PBEsol predicts that monoclinic ordered Si0.5Ge0.25Sn0.25 (space group Cm) has a shortest distance from Ge to its first shell of neighbours of 2.375 Å and a longest distance from Ge to its first shell of neighbours of 2.645 Å. PET-OMat-S (machine-learned potential) gives orthorhombic nickel monosilicide (NiSi) (space group Pmmn) (uniaxial strain ∥ [100]: -0.75%) a volume of 12 Å³ per atom. When unstrained NiSi (Pnma) is measured, the volume is 12.15 Å³/atom (diffraction). PBE gives orthorhombic zinc germanium nitride (+3% (001) biaxial strain, out-of-plane dimension fixed) a hole mass (harmonic mean over directions) of 0.368 m_e. GFN1-xTB (tight binding) gives willemite-II silicon nitride (3 GPa) a volume of 10 Å³ per atom. In experiments on Si3N4 (P63/m) at ambient pressure, the volume is 10.39 Å³/atom (150 K, diffraction).